{"compound": "W3TeO12", "space_group": "R-3", "method": "r²SCAN+U", "volume [Å³/atom]": 12.6}
{"compound": "Ta2O3Cl3", "space_group": "Pmmm", "method": "HSE", "volume [Å³/atom]": 24.8}
{"compound": "SnBeP2", "space_group": "P-4m2", "method": "r²SCAN", "volume [Å³/atom]": 20.1}
{"compound": "AlAsO4", "space_group": "Cmmm", "method": "HSEsol", "volume [Å³/atom]": 8.7, "experiment": "AlAsO4 (P3121): volume 13.63 Å³/atom (293 K, diffraction)"}